DFT results

γ-nickel
functional: DFT-PBEsol
elastic constant C12: 188.0 GPa
elastic constant C44: 152.0 GPa
largest spin moment on one atom: 0.662 μB
Poisson's ratio (Hill average): 0.297
longitudinal speed of sound in a polycrystal: 6.354 km/s
transverse speed of sound in a polycrystal: 3.416 km/s
expt.: C12 = 153 GPa (298 K), C44 = 130.9 GPa (single crystal, 4 K, 10 MHz pulse-echo), ordered moment = 0.6 μB (for Ni, reduced to saturation at 0 K), Poisson's ratio = 0.31 (fcc, 298 K), longitudinal speed of sound = 5.63 km/s (polycrystal, 293 K), transverse speed of sound = 3 km/s (isotropic)